{"compound": "HfSiO₄", "space_group": "I4₁/amd", "experiment": "volume 10.73 Å³/atom (diffraction)", "method": "GGA-PBEsol", "volume [Å^3/atom]": 11}
{"compound": "FeCo", "system": "(110)-cut slab, around 8 Å in thickness", "method": "DFT-LDA", "net magnetization [μB/atom]": 2.2}
{"compound": "FeCoPd2", "space_group": "Pmmm", "system": "Mn substituting for Fe, 1 in 8", "method": "GGA-PBE", "electronic density of states near the Fermi level (within about 0.4 eV) [states/eV per atom]": 0.970, "spin polarization P close to the Fermi level [%]": -65.54, "total spin magnetic moment of the cell [μB]": 46.2, "maximum local spin moment [μB]": 3.696}
{"compound": "CoPtO₂", "space_group": "R-3m", "system": "Cu_Co center, 14.3% Cu doping", "method": "GGA-PBEsol", "electronic density of states near the Fermi level (within about 0.4 eV) [states/eV per atom]": 0.363, "spin polarization P close to the Fermi level [%]": -15.48, "maximum local spin moment [μB]": 0.638}
{"compound": "SnZrSe₄", "space_group": "P2/m", "system": "atomically thin sheet, 1-layer slab", "method": "PBE+D3(BJ)", "electronic density of states near the Fermi level (within about 0.2 eV) [states/eV per atom]": 0.217}
{"compound": "GeSi₅C₅Sn", "space_group": "P3m1", "system": "In_Si center (site 1 of 5), 1/15 substitution", "method": "GGA-PBEsol", "electronic density of states near the Fermi level (within about 0.4 eV) [states/eV per atom]": 0.097}
{"compound": "AuAgNa₂TeSe", "space_group": "Pmm2", "method": "GGA-PBEsol", "density [g cm⁻³]": 6.740, "mean nearest-neighbour (NN) spacing [Å]": 2.885, "mean nearest-neighbour (NN) distance of silver for a coordination number of 12 [Å]": 3.042, "mean nearest-neighbour (NN) distance of gold for a coordination number of 12 [Å]": 3.042}
{"compound": "AlRu₂Nb (110)", "space_group": "Fm-3m", "system": "8.7-Å-thick slab", "method": "r²SCAN", "mean nearest-neighbour (NN) spacing [Å]": 2.590, "height difference between the highest and lowest nuclei in the film [Å]": 6.683, "shortest nearest-neighbor distance [Å]": 2.533}